Relaxed structures from a DFT study of interstitial Ni in ZnTe (F-43m)

They can include metastable forms and reference structures, such as a clean host or a free molecule. Learned potentials proposed many of the starting structures, and made any amorphous part.

A periodic cell (NiTe27Zn27, net moment 2 μB), relaxed in DD-RSH-CAM:
55
Lattice="9.1221 0 -9.1221 0 9.1221 -9.1221 9.1221 9.1221 0" pbc="T T T"
Te 10.659 10.629 -16.732
Te 13.692 13.668 -16.733
Te 16.736 16.698 -16.735
Zn 6.12 9.12 -15.241
Zn 12.182 15.189 -15.204
Te 10.641 7.599 -13.681
Te 7.605 10.633 -13.689
Te 13.691 10.634 -13.687
Te 10.589 13.689 -13.676
Te 16.731 13.672 -13.689
Te 13.676 16.772 -13.679
Ni 12.882 14.478 -12.874
Zn 12.162 6.084 -12.161
Zn 9.123 9.125 -12.155
Zn 12.179 12.165 -12.168
Zn 15.203 15.193 -12.179
Te 7.594 7.588 -10.656
Te 10.651 10.645 -10.65
Te 16.733 10.63 -10.659
Te 10.64 4.559 -10.64
Te 13.681 7.597 -10.641
Te 4.567 10.642 -10.641
Te 7.6 13.672 -10.643
Te 13.678 13.694 -10.582
Te 10.639 16.727 -10.636
Zn 9.123 0.004 -9.122
Zn 6.115 3.011 -9.122
Zn 3.026 6.107 -9.093
Zn 9.12 6.093 -9.121
Zn 6.089 9.12 -9.128
Zn 12.156 9.123 -9.122
Zn 9.131 12.164 -9.125
Te 7.604 4.553 -7.604
Te 4.569 7.605 -7.593
Te 10.655 7.585 -7.596
Te 7.614 10.628 -7.611
Te 13.687 10.632 -7.606
Te 10.644 13.673 -7.596
Zn 3.051 3.041 -6.081
Zn 9.124 3.013 -6.112
Zn 0.01 6.074 -6.073
Zn 6.085 6.079 -6.079
Zn 3.047 9.12 -6.072
Zn 9.133 9.117 -6.086
Zn 6.09 12.158 -6.085
Te 4.561 4.557 -4.561
Te 7.599 7.601 -4.566
Te 10.641 10.643 -4.567
Zn 3.026 0.024 -3.025
Zn 0.009 3.049 -3.047
Zn 6.084 3.041 -3.048
Zn 9.103 6.102 -3.022
Zn 6.077 9.117 -3.045
Zn 3.047 3.047 -0.009
Zn 6.077 6.073 -0.009

A periodic cell (NiTe27Zn27, charge -1, net moment 1 μB), relaxed in DD-RSH-CAM with forces of up to 0.22 eV/Å left:
55
Lattice="9.1221 0 -9.1221 0 9.1221 -9.1221 9.1221 9.1221 0" pbc="T T T"
Te 10.615 10.672 -16.766
Te 16.643 16.834 -16.816
Te 13.578 13.736 -16.744
Zn 18.167 15.298 -15.29
Zn 12.102 9.146 -15.234
Zn 15.049 12.162 -15.197
Te 10.607 7.589 -13.729
Te 13.626 10.604 -13.667
Te 7.575 10.67 -13.723
Te 10.614 13.709 -13.726
Te 16.638 13.721 -13.684
Te 13.638 16.78 -13.733
Zn 12.177 6.169 -12.161
Zn 9.104 9.146 -12.232
Zn 12.132 12.198 -12.201
Zn 18.201 12.231 -12.197
Zn 15.143 15.269 -12.184
Zn 15.153 9.103 -12.132
Te 7.595 13.736 -10.763
Te 10.622 4.61 -10.689
Te 7.572 7.648 -10.689
Te 10.666 10.608 -10.706
Te 4.529 10.711 -10.687
Te 16.698 10.678 -10.694
Te 13.656 13.714 -10.68
Te 10.609 16.779 -10.699
Te 13.725 7.554 -10.608
Zn 9.132 12.166 -9.282
Zn 9.101 6.13 -9.165
Zn 12.202 9.106 -9.184
Zn 6.034 9.165 -9.179
Zn 15.18 12.191 -9.159
Zn 12.153 15.266 -9.188
Zn 12.127 3.098 -9.137
Zn 18.206 9.177 -9.149
Ni 6.11 15.154 -9.11
Te 7.557 10.657 -7.654
Zn 7.509 13.706 -7.695
Te 10.649 13.72 -7.694
Te 7.575 4.599 -7.643
Te 4.527 7.646 -7.64
Te 10.615 7.653 -7.646
Te 13.646 10.679 -7.641
Zn 9.095 3.073 -6.122
Zn 6.054 6.13 -6.112
Zn 12.104 6.122 -6.112
Zn 9.087 9.167 -6.129
Zn 15.19 9.178 -6.133
Zn 12.144 12.232 -6.138
Te 4.527 4.61 -4.592
Te 7.572 7.654 -4.598
Te 10.601 10.707 -4.616
Zn 6.081 3.097 -3.09
Zn 9.108 6.121 -3.111
Zn 12.13 9.191 -3.086

A periodic cell (NiTe27Zn27, charge -2), relaxed in DD-RSH-CAM with forces of up to 0.10 eV/Å left:
55
Lattice="9.1221 0 -9.1221 0 9.1221 -9.1221 9.1221 9.1221 0" pbc="T T T"
Te 13.815 13.75 -17.017
Te 10.695 10.709 -16.764
Te 16.798 16.794 -16.795
Zn 12.767 14.778 -14.773
Zn 14.699 12.871 -14.705
Te 17.015 13.729 -13.823
Te 13.747 17.02 -13.765
Te 10.702 7.683 -13.707
Te 7.688 10.672 -13.688
Te 13.617 10.692 -13.619
Te 10.62 13.63 -13.591
Ni 13.041 13.158 -13.033
Zn 14.773 14.779 -12.772
Zn 6.114 12.174 -12.174
Zn 8.943 8.92 -12.145
Zn 11.77 11.803 -11.777
Te 7.379 7.329 -10.797
Te 10.653 4.628 -10.65
Te 13.711 7.689 -10.706
Te 16.765 10.71 -10.696
Te 7.694 13.676 -10.687
Te 10.695 16.777 -10.69
Te 4.649 10.627 -10.623
Te 13.584 13.623 -10.616
Te 10.352 10.3 -10.361
Zn 6.103 3.106 -9.175
Zn 3.082 6.133 -9.151
Zn 6.3 9.08 -9.155
Zn 9.123 6.267 -9.134
Zn 12.146 8.928 -8.95
Zn 8.962 12.098 -8.955
Te 13.689 10.671 -7.689
Te 10.688 13.674 -7.688
Te 7.63 4.585 -7.631
Te 4.596 7.646 -7.63
Te 10.78 7.344 -7.398
Te 7.424 10.684 -7.424
Zn 9.159 9.091 -6.293
Zn 6.181 0.152 -6.18
Zn 0.166 6.183 -6.196
Zn 9.177 3.106 -6.103
Zn 6.109 6.116 -6.106
Zn 3.113 9.209 -6.111
Zn 12.18 12.171 -6.109
Te 4.588 4.568 -4.586
Te 7.633 7.648 -4.599
Te 10.631 10.625 -4.641
Zn 3.072 0.127 -3.063
Zn 0.097 3.079 -3.085
Zn 3.069 6.115 -3.065
Zn 9.157 6.139 -3.079
Zn 6.116 9.213 -3.115
Zn 6.204 6.191 -0.168
Zn 0.064 0.083 -0.063
Zn 3.088 3.08 -0.089

A periodic cell (NiTe27Zn27, charge +4), relaxed in DD-RSH-CAM with forces of up to 0.19 eV/Å left:
55
Lattice="9.1221 0 -9.1221 0 9.1221 -9.1221 9.1221 9.1221 0" pbc="T T T"
Te 13.709 13.634 -16.752
Te 10.681 10.664 -16.697
Te 16.721 16.696 -16.725
Zn 9.133 6.098 -15.195
Zn 12.157 9.112 -15.188
Te 10.645 7.575 -13.681
Te 13.699 10.604 -13.703
Te 16.749 13.633 -13.714
Te 13.751 16.712 -13.748
Te 7.631 10.665 -13.644
Te 10.679 13.692 -13.648
Zn 6.219 6.069 -12.179
Zn 12.161 6.086 -12.166
Zn 9.142 9.115 -12.168
Zn 15.184 9.11 -12.161
Zn 12.165 12.045 -12.163
Ni 12.17 15.368 -12.149
Te 10.649 4.536 -10.655
Te 13.676 7.573 -10.651
Te 16.694 10.659 -10.684
Te 13.652 13.688 -10.678
Te 7.618 7.597 -10.636
Te 4.567 10.599 -10.638
Te 10.626 10.606 -10.626
Te 7.577 13.636 -10.615
Te 10.578 16.715 -10.568
Zn 9.152 6.092 -9.154
Zn 6.148 3.016 -9.051
Zn 15.191 6.1 -9.134
Zn 6.09 9.131 -9.116
Zn 12.166 9.11 -9.141
Zn 9.114 12.161 -9.113
Zn 8.994 0.173 -8.994
Zn 3.03 6.068 -8.987
Te 7.602 4.605 -7.602
Te 4.571 7.596 -7.587
Te 10.635 7.591 -7.617
Te 7.603 10.604 -7.601
Te 13.642 10.656 -7.627
Te 10.616 13.633 -7.576
Zn 6.21 0.171 -6.204
Zn 12.184 6.076 -6.21
Zn 9.065 3.033 -6.14
Zn 6.053 6.092 -6.051
Zn 9.118 9.127 -6.087
Zn 6.089 12.16 -6.093
Zn 3.027 3.047 -6.045
Te 4.552 4.536 -4.554
Te 7.589 7.591 -4.568
Te 10.638 10.594 -4.564
Zn 0.033 3.047 -3.056
Zn 3.043 0.037 -3.039
Zn 6.048 3.053 -3.027
Zn 8.997 6.077 -3.018
Zn 3.053 3.052 -0.037

A periodic cell (NiTe27Zn27, charge +4, net moment 2 μB), relaxed in DD-RSH-CAM with forces of up to 0.12 eV/Å left:
55
Lattice="9.1221 0 -9.1221 0 9.1221 -9.1221 9.1221 9.1221 0" pbc="T T T"
Te 10.681 10.655 -16.707
Te 13.712 13.639 -16.745
Te 16.722 16.69 -16.725
Zn 9.133 6.098 -15.194
Zn 12.157 9.117 -15.187
Te 10.643 7.578 -13.682
Te 13.698 10.608 -13.701
Te 16.743 13.637 -13.715
Te 10.641 13.659 -13.688
Te 13.737 16.738 -13.734
Te 7.619 10.656 -13.644
Zn 6.206 6.075 -12.183
Zn 12.161 6.093 -12.166
Zn 9.141 9.118 -12.168
Zn 15.186 9.116 -12.159
Zn 12.166 12.059 -12.162
Ni 12.165 15.291 -12.154
Te 10.651 4.538 -10.656
Te 16.706 10.651 -10.682
Te 7.616 7.596 -10.639
Te 13.677 7.577 -10.649
Te 4.578 10.616 -10.626
Te 10.627 10.609 -10.627
Te 7.584 13.64 -10.613
Te 13.691 13.656 -10.638
Te 10.592 16.744 -10.583
Zn 9.157 6.099 -9.157
Zn 15.191 6.099 -9.135
Zn 6.09 9.121 -9.115
Zn 12.168 9.116 -9.14
Zn 9.111 12.155 -9.11
Zn 9 0.156 -8.998
Zn 6.173 2.994 -9.03
Zn 3.025 6.073 -8.999
Te 7.603 4.617 -7.601
Te 4.566 7.595 -7.587
Te 10.639 7.592 -7.617
Te 7.603 10.598 -7.601
Te 13.644 10.65 -7.618
Te 10.614 13.637 -7.582
Zn 6.205 0.154 -6.199
Zn 9.039 3.002 -6.166
Zn 12.188 6.079 -6.2
Zn 3.029 3.057 -6.053
Zn 9.117 9.119 -6.088
Zn 6.093 12.154 -6.095
Zn 6.049 6.099 -6.046
Te 4.549 4.539 -4.552
Te 7.59 7.593 -4.563
Te 10.627 10.612 -4.577
Zn 0.027 3.057 -3.054
Zn 3.045 0.09 -3.04
Zn 6.054 3.062 -3.028
Zn 9.007 6.079 -3.015
Zn 3.051 3.061 -0.03

A periodic cell (NiTe27Zn27, charge +3, net moment 3 μB), relaxed in DD-RSH-CAM:
55
Lattice="9.1221 0 -9.1221 0 9.1221 -9.1221 9.1221 9.1221 0" pbc="T T T"
Te 10.691 10.59 -16.761
Te 13.69 13.65 -16.75
Te 16.74 16.629 -16.762
Te 10.597 13.618 -13.765
Te 10.648 7.565 -13.698
Te 7.605 10.595 -13.677
Te 13.702 10.601 -13.723
Te 16.729 13.649 -13.711
Te 13.689 16.732 -13.7
Zn 6.191 6.088 -12.183
Zn 9.152 9.096 -12.175
Zn 12.183 12.062 -12.193
Ni 12.181 15.099 -12.212
Te 10.642 4.549 -10.664
Te 13.677 7.564 -10.674
Te 10.639 10.622 -10.661
Te 16.742 10.587 -10.714
Te 7.59 13.624 -10.665
Te 10.653 16.679 -10.668
Te 7.61 7.608 -10.64
Te 4.573 10.635 -10.642
Te 13.736 13.628 -10.619
Zn 9.145 6.092 -9.161
Zn 12.156 9.095 -9.175
Zn 9.047 0.042 -9.063
Zn 6.079 9.136 -9.124
Zn 9.117 12.155 -9.137
Zn 6.212 2.89 -9.046
Zn 3.041 6.063 -9.028
Te 7.614 4.565 -7.636
Te 4.587 7.578 -7.61
Te 10.624 7.606 -7.629
Te 7.6 10.625 -7.619
Te 13.659 10.592 -7.63
Te 10.642 13.623 -7.61
Zn 6.209 0.052 -6.227
Zn 9.024 2.892 -6.228
Zn 12.175 6.096 -6.206
Zn 6.067 6.048 -6.088
Zn 0.035 6.05 -6.081
Zn 3.051 9.079 -6.08
Zn 9.108 9.133 -6.097
Zn 12.178 12.144 -6.09
Zn 6.086 12.163 -6.106
Te 4.559 4.524 -4.584
Te 7.594 7.571 -4.609
Te 10.625 10.632 -4.594
Zn 6.064 3.026 -3.075
Zn 0.02 3.057 -3.06
Zn 3.048 6.061 -3.071
Zn 9.016 6.065 -3.055
Zn 6.065 9.076 -3.075
Zn 3.027 0.102 -3.044
Zn 6.061 6.052 -0.057
Zn 3.039 3.06 -0.038

A periodic cell (NiTe27Zn27, charge +3, net moment 1 μB), relaxed in DD-RSH-CAM:
55
Lattice="9.1221 0 -9.1221 0 9.1221 -9.1221 9.1221 9.1221 0" pbc="T T T"
Te 10.665 10.577 -16.779
Te 16.753 16.656 -16.777
Te 13.661 13.669 -16.729
Zn 12.151 9.11 -15.196
Zn 15.176 12.166 -15.198
Te 10.635 7.567 -13.697
Te 7.596 10.629 -13.678
Te 13.651 10.635 -13.675
Te 10.555 13.638 -13.737
Te 16.705 13.669 -13.685
Te 13.701 16.782 -13.718
Ni 12.896 14.43 -12.917
Zn 9.131 9.101 -12.21
Zn 15.175 9.109 -12.175
Zn 6.285 6.181 -12.123
Zn 12.066 11.967 -12.077
Te 10.642 4.534 -10.667
Te 13.675 7.567 -10.659
Te 4.557 10.633 -10.652
Te 16.755 10.577 -10.691
Te 7.585 13.653 -10.653
Te 10.669 16.663 -10.688
Te 7.636 7.663 -10.567
Te 10.555 10.576 -10.575
Te 13.714 13.641 -10.573
Zn 9.139 6.04 -9.156
Zn 9.142 18.197 -9.166
Zn 6.215 2.913 -9.074
Zn 3.002 6.103 -9.071
Zn 12.192 9.101 -9.149
Zn 6.031 9.156 -9.089
Zn 9.074 12.187 -9.092
Te 10.55 7.661 -7.656
Te 7.59 4.574 -7.61
Te 4.552 7.584 -7.593
Te 7.56 10.647 -7.579
Te 13.661 10.627 -7.616
Te 10.634 13.651 -7.603
Zn 12.112 6.186 -6.301
Zn 6.218 0.06 -6.234
Zn 9.055 2.913 -6.231
Zn 3.033 3.052 -6.075
Zn 6.047 6.084 -6.064
Zn 9.073 9.155 -6.051
Zn 9.126 15.186 -6.085
Te 4.546 4.539 -4.566
Te 7.576 7.584 -4.572
Te 10.633 10.631 -4.578
Zn 3.033 6.08 -3.054
Zn 9.125 12.164 -3.056
Zn 3.002 0.047 -3.019
Zn 6.057 3.054 -3.049
Zn 9.055 6.103 -3.022
Zn 3.032 3.043 -0.023
Zn 6.063 6.064 -0.026

A periodic cell (NiTe27Zn27, charge +1, net moment 1 μB), relaxed in DD-RSH-CAM:
55
Lattice="9.1221 0 -9.1221 0 9.1221 -9.1221 9.1221 9.1221 0" pbc="T T T"
Te 10.67 10.611 -16.773
Te 13.682 13.663 -16.735
Te 16.714 16.699 -16.732
Zn 9.17 12.077 -15.267
Zn 12.139 9.103 -15.197
Zn 12.196 15.202 -15.216
Zn 15.212 18.229 -15.21
Te 10.628 7.577 -13.696
Te 7.609 10.644 -13.714
Te 13.667 10.623 -13.7
Te 16.715 13.669 -13.695
Te 13.686 16.714 -13.688
Te 10.716 13.638 -13.646
Zn 9.107 9.107 -12.192
Zn 15.207 15.195 -12.183
Zn 15.085 9.153 -12.062
Zn 12.19 12.053 -12.066
Zn 9.161 15.255 -12.081
Te 10.633 4.541 -10.66
Te 7.587 7.592 -10.664
Te 4.567 10.644 -10.668
Te 7.606 13.677 -10.671
Te 13.672 13.681 -10.652
Te 13.634 7.547 -10.616
Te 10.6 10.586 -10.617
Te 16.722 10.624 -10.648
Te 10.677 16.753 -10.628
Zn 9.116 6.08 -9.172
Zn 6.09 9.136 -9.152
Zn 15.091 12.054 -9.168
Zn 12.117 9.073 -9.098
Zn 18.218 9.103 -9.118
Zn 9.104 12.162 -9.126
Zn 6.086 15.182 -9.127
Zn 12.142 15.176 -9.118
Te 7.544 4.514 -7.696
Te 4.527 7.63 -7.655
Te 10.592 7.548 -7.57
Te 7.583 10.638 -7.611
Te 13.635 10.586 -7.584
Te 10.627 13.663 -7.61
Zn 5.983 6.136 -6.135
Zn 9.117 9.156 -6.092
Zn 6.077 12.163 -6.084
Zn 12.147 12.162 -6.086
Zn 9.112 15.19 -6.093
Ni 8.408 5.359 -5.387
Te 4.567 4.556 -4.588
Te 10.633 10.639 -4.562
Te 7.555 7.668 -4.529
Zn 3.054 0.013 -3.068
Zn 6.081 3.037 -3.063
Zn 3.024 6.06 -3.066
Zn 9.108 12.165 -3.055
Zn 3.054 3.049 -0.031
